Computed values

Ag2ZnSc2S5 [Cm] was studied in DFT-PBEsol, where its effective mass of electrons equals 0.47 m_e. FeCo6Ga3 [P21/m, no. 11] (ε_[100] = +3%, uniaxial) was studied in DFT-PBEsol, where its volume equals 11 Å3/atom. MoCr5AlGa [Pmm2, no. 25] (biaxially strained by +2.4% in the (001) plane) was studied in rSCAN, where its mean density of states in a window of roughly ±0.2 eV centred on EF equals 0.638 states/eV per atom. Within SCAN+rVV10, YAg2Ga2 [I4/mmm, no. 139] is found to have a mean density of states in a window of roughly ±0.2 eV centred on EF of 0.476 states/eV per atom. Within DFT-PBEsol, ordered CaSi0.25Ge0.75 [Cm, no. 8] (remark: without LO-TO splitting) is found to have a highest Γ-point phonon frequency of 303 1/cm. Within DFT-r2SCAN, Rb3OsO4 [I4/mmm, no. 139] (remark: doubtful: the average over energy may be far from the value at the Fermi level itself, and can even change the other way) is found to have a mean density of states in a window of roughly ±0.2 eV centred on EF of 0.666 states/eV per atom. Zr4RuAlC2 [P-6m2] (at 4 GPa) was studied in PET-MAD-S 1.6 (machine-learned potential), where its volume equals 16 Å3/atom. antiperovskite Ba3SnO [Pm-3m] (-1.5% uniaxial strain along [001]) was studied in WC, where its volume equals 31 Å3/atom. Measurements on unstrained Ba3SnO (Pm-3m) find a volume of 32.34 Å³/atom (diffraction). Within DFT-PBEsol, Co2CuAl4 [R-3m, no. 166] is found to have a lowest optical-branch frequency at the BZ center (negative for an imaginary mode) of 133.7 1/cm. TiCoPtZn [F-43m, no. 216] (lattice fixed to that of TiCoNiZn) was studied in GAM, where its calculated VBM–CBM gap equals 0.0 eV. CdV2S6 [C2/m] was studied in rev-vdW-DF2, where its ρ_calc equals 3.984 g/cc, its average distance from each atom to its closest neighbor equals 2.344 Å, its unit-cell parameter a equals 12.48 Å, its b-axis lattice constant equals 3.277 Å, its unit-cell parameter c equals 8.409 Å and its angle between the a and c axes of the conventional cell equals 99.75 degrees. Within DFT-r2SCAN, Ga2Al4AsP5 [P3m1, no. 156] is found to have a bulk modulus B0 of 87 GPa. Ca2ScCu4Ge3 [P-4m2] was studied in AM05 (remark: doubtful: it includes the strain energy of another functional's geometry), where its ΔEf equals -0.4 eV per atom. C3H5ClN2S [P21/c] was studied in rVV10, where its volume equals 12 Å3/atom. Within DFT-PBEsol, Ni3Fe [P63/mmc, no. 194] is found to have a ΔEf of -0.1 eV per atom. Nb3Ni2AgAl15 [Cm, no. 8] was studied in SevenNet-0 (machine-learned potential) (remark: without LO-TO splitting), where its highest Γ-point phonon frequency equals 369 1/cm. Within GAM, Ti2MnCdC [P4/mmm] is found to have a calculated VBM–CBM gap of 0.0 eV. ordered Hf0.5Zr1.5MoSi2 [Amm2, no. 38] was studied in DFT-PBEsol, where its mean density of states in a window of roughly ±0.4 eV centred on EF equals 0.398 states/eV per atom. Within DFT-PBEsol, YTiF6 [Fm-3m] (+0.5% biaxial strain in the (110) plane) is found to have a net magnetic moment μ of 0.1 Bohr magnetons per atom. Zr3S2Se2Te2 [P-3m1, no. 164] (P-3m1 ordered phase, 17% dissimilar pairs) was studied in rev-vdW-DF2, where its volume equals 26 Å3/atom. Within SevenNet-l3i5 (machine-learned potential), ordered Mn3Si0.5Ge0.5C [I-42m, no. 121] ((001) in-plane biaxial strain of +3%, no out-of-plane cell relaxation) is found to have a strain energy of 28.20 meV atom⁻¹ and an average in-plane stress (tensile positive) of 12.90 GPa. Within PET-OMAD-S (machine-learned potential), ordered In0.25Al0.75As0.75P0.25 [Amm2, no. 38] ([100]–[001] shear strain: +4.5%) is found to have a strain energy of 6.383 meV atom⁻¹ and a shear stress of 1.934 GPa. TaWHf2C4 [C2/m, no. 12] was studied in PET-OMat-S (machine-learned potential), where its bulk modulus B0 equals 284 GPa. Within DFT-HSE06, CoAl2Sn2 [C2/m] (remark: doubtful: it includes the strain energy of another functional's geometry) is found to have a ΔEf of 0.1 eV per atom.